Q: What does BLYP give for KLiNb2O6 in R3?
A: The volume is 13.4 Å^3/atom.

Task: estimate the revPBE+D3(BJ) result for SnGeSi2O8 in Pmmm (+1.5% uniaxial strain along [010]).
Answer: electron effective mass m* 0.28 mₑ

Q: What does PBEsol give for α-quartz SiO$_{2}$ in P3$_{1}$21 (ε$_{biax}$ = -2.4% in the (0001) plane) (remark: doubtful)?
A: The orientationally averaged effective hole mass (harmonic average) is 3.414 mₑ.

Q: What does r2SCAN give for MoWS$_{2}$Se$_{2}$ in P3m1?
A: The theoretical minimum direct band gap is 1.536 eV.
As measured, MoWS2Se2 (alloy, P63/mmc) has an optical gap of 1.74 eV (nanostructure, UV-Vis absorbance).

Task: estimate the PBEsol result for Cd$_{3}$Mg$_{4}$O$_{7}$ in Imm2 (-0.5% strain applied along the [010] axis).
Answer: orientationally averaged effective hole mass (harmonic average) 1.435 mₑ, energy relative to the unstrained structure 0.111 meV/atom and uniaxial stress σ (positive in tension) -0.463 GPa

Task: estimate the PBEsol result for Sr$_{2}$HfTiO$_{6}$ in P4/mmm (ε$_{biax}$ = +3% in the (110) plane).
Answer: volume 13.4 Å^3/atom

Task: estimate the PBEsol result for Al2O3 in R3m (+1.5% biaxial strain in the (0001) plane, other dimensions held).
Answer: lowest zone-centre optic mode frequency (negative when imaginary) 217.4 cm⁻¹

Task: estimate the PET-OMat-S (machine-learned potential) result for Si$_{2}$GeSn in R3m.
Answer: volume 24.7 Å^3/atom

Task: estimate the PBEsol result for La2ScBiO6 in R3.
Answer: volume 15.1 Å^3/atom

Q: What does PBE give for PtAl in P3m1?
A: The electronic density of states near the Fermi level (within about 0.2 eV) is 0.386 states/eV per atom.

Q: What does PBE+U give for K2Fe3O4 in C2/c?
A: The theoretical gap between occupied and unoccupied bands at the sampled k-points (may overestimate the band gap, reported as 0 below 0.1 eV) is 1.27 eV.

Q: What does SevenNet-l3i5 (machine-learned potential) give for AgF2H in R-3m?
A: The bulk modulus B is 42 GPa.

Q: What does PBEsol give for HgS in P6$_{3}$mc (ε$_{biax}$ = -1% in the (10$\bar{1}$0) plane)?
A: The theoretical E$_{g}$ is 0.00 eV.
Experimentally, unstrained HgS (α (trigonal)) has a band gap of 2.0 eV.

Task: estimate the revPBE result for PbMgSSe in Pmm2 (remark: doubtful).
Answer: orientationally averaged effective hole mass (harmonic average) 0.564 mₑ

Q: What does vdW-DF give for Li$_{2}$TaNbO$_{6}$ in C2/m (remark: doubtful: it includes the strain energy of another functional's geometry)?
A: The heat of formation is -2.79 eV atom⁻¹.

Task: estimate the PBE result for a sheet of Sn3Se4S2 (-2% uniaxial strain in its plane, at right angles to a shortest lattice vector).
Answer: electron affinity 5.25 eV

Q: What does rVV10 give for NbTe in P$\bar{3}$m1?
A: The electronic density of states near the Fermi level (within about 0.4 eV) is 1.005 states/eV per atom.

Q: What does HSE06 give for RuFeS$_{4}$ in P2/m (ε$_{biax}$ = +1% in the (010) plane)?
A: The theoretical minimum direct band gap is 2.289 eV.

Q: What does rSCAN give for TaMoS$_{4}$ in Cm?
A: The theoretical E$_{g}$ is 0.00 eV.

Q: What does PBE give for a free-standing 2D crystal of aluminum chloride (AlCl3) (+1% equibiaxial in-plane strain) (remark: without LO-TO splitting)?
A: The maximum zone-center phonon frequency (no LO-TO splitting) is 467 cm⁻¹.

Q: What does PBE+U give for Gd$_{2}$Fe$_{15}$Cu$_{2}$ in R$\bar{3}$m?
A: The largest atomic spin magnetic moment is 7.060 μ_B.

Q: What does PBE0 give for MgZnO$_{2}$ in R$\bar{3}$m (+1.5% strain applied along the [11$\bar{2}$0] axis)?
A: The theoretical minimum direct band gap is 4.757 eV.
As measured, MgZnO2 (alloy, P63mc) has a band gap of 4.5 eV (film).

Q: What does PET-OMAD-S (machine-learned potential) give for In$_{5}$GaAs$_{6}$ in Pm?
A: The Hill-averaged shear modulus G$_{H}$ is 26.01 GPa and the aggregate Young's modulus Y (VRH) is 67.24 GPa.

Task: estimate the PBE+D3(BJ) result for CdI2-type PtSe$_{2}$.
Answer: electronic density of states near the Fermi level (within about 0.2 eV) 0.245 states/eV per atom, Hill-averaged shear modulus G$_{H}$ 43.76 GPa, aggregate Young's modulus Y (VRH) 108.7 GPa, C11 192.4 GPa, C12 61.77 GPa and C13 42.91 GPa